First-principles data

[MACE-MPA-0 (machine-learned potential)] Pd₆Ge₂Si [#174], biaxial ε_∥ = +1%, (0001) plane: volume per atom = 15.2 Å³ per atom
[PET-OMat-S (machine-learned potential)] Co₂Ge [#62], biaxial ε_∥ = -1%, (010) plane: volume per atom = 11.5 Å³ per atom
[SevenNet-0 (machine-learned potential)] PbCdSSe [#160]: C44 = 21.40 GPa, ν (Hill average) = 0.366, longitudinal acoustic velocity (polycrystalline average) = 3.353 km/s, polycrystalline shear wave velocity = 1.539 km/s, Debye temperature derived from elastic moduli = 176.1 K
[SevenNet-0 (machine-learned potential)] AgLi7O4 [Cm]: volume per atom = 9.7 Å³ per atom
[DFT (PBEsol)] Zn₃CdMgSe₅ [#160]: formation energy per atom = -0.73 eV atom⁻¹
[r²SCAN0] InGaPSb [#25], +2% (001) biaxial strain, out-of-plane dimension fixed (remark: doubtful: the run may have ended in a false, metastable or unconverged electronic or spin state): calculated E_gap = 0.26 eV
[r2SCAN meta-GGA] FeRuIn₂O₆ [#146], cell parameters taken from Bi₂RuFeO₆ (remark: doubtful): net spin moment = 0.29 μB/atom
[PET-OMAD-S (machine-learned potential)] ZnMgSSe [#156] (remark: without LO-TO splitting): highest-frequency Γ mode without LO–TO splitting = 375 1/cm
[MACE-MPA-0 (machine-learned potential)] PdCdMg₄As₄ [#6]: formation energy per atom = -0.43 eV atom⁻¹
[DFT (PBEsol)] Pb₄SSeTe₂ [#25]: hole eff. mass (directional harmonic avg.) = 0.123 mₑ
[DFT (PBEsol)] Ga₅InN₆ [#8], biaxial ε_∥ = +0.5%, (001) plane: calculated direct band gap = 1.220 eV
[MACE-MPA-0 (machine-learned potential)] AlGaLu₂O₆ [#12]: volume per atom = 11.2 Å³ per atom
[DFT (PBEsol)] RuNiAl4 [R-3m]: volume per atom = 15.7 Å³ per atom
[GW (G0W0 from PBEsol)] GeSi₇ [#8], initial space group Cm: calculated direct band gap = 1.359 eV
[DFT (PBE)] VNbO₅ [#8], -3.6% (001) biaxial strain, out-of-plane dimension fixed: calculated direct band gap = 1.958 eV
[MS2] GaScN₂ [#59]: formation energy per atom = -1.06 eV atom⁻¹
[WC] TiO₂ [#152], uniaxial strain ε = -0.5% along [0001] (remark: doubtful): hole eff. mass (directional harmonic avg.) = 1.624 mₑ [measured: unstrained TiO2 (anatase, I41/amd): hole mass = 0.8 m_e]
[DFT (PBEsol)] AuBr, nanosheet, isotropic in-plane strain of +2%: ionization energy = 5.25 eV
[r²SCAN+D3(BJ)] NbOCl₃ [#136]: unit-cell edge length a = 10.92 angstrom, length of lattice vector c = 3.792 angstrom, D_calc = 3.161 g/cm3, average nearest-neighbour interatomic distance = 2.186 angstrom, shortest O–neighbor distance in the first coordination shell = 1.910 angstrom, distance from O to its farthest first-shell neighbor = 1.910 angstrom [measured: a = 10.87, c = 3.96 Å (tetragonal), density = 3.05 g/cm³]
[MACE-MPA-0 (machine-learned potential)] VTaN₂ [#44] (remark: without LO-TO splitting): highest-frequency Γ mode without LO–TO splitting = 566 1/cm
[DFT (PBEsol)] Nb₂ZrHfSi₄ [#47]: D_calc = 7.214 g/cm3, average nearest-neighbour interatomic distance = 2.627 angstrom, unit-cell edge length a = 3.695 angstrom, b lattice parameter = 4.658 angstrom, length of lattice vector c = 7.594 angstrom, mean bond length between the Nb site and its 12 nearest neighbours = 2.847 angstrom
[r2SCAN meta-GGA] Al₂Ga₂InN₅ [#160], biaxial ε_∥ = -1.6%, (11-20) plane: hole eff. mass (directional harmonic avg.) = 0.705 mₑ, strain energy E_s = 7.838 meV/atom, average of the two in-plane principal stresses (tension taken as positive) = -6.558 GPa
[DFT (PBE)] RbF [Pm-3m]: static ε_r = 13.8 [measured: RbF (Fm-3m): static permittivity = 6.48 (293 K)]
[DFT (PBEsol)] FeAuSe₂ [#38]: spin polarisation near the Fermi level = -41.83 %, largest atomic spin magnetic moment = 2.928 Bohr magnetons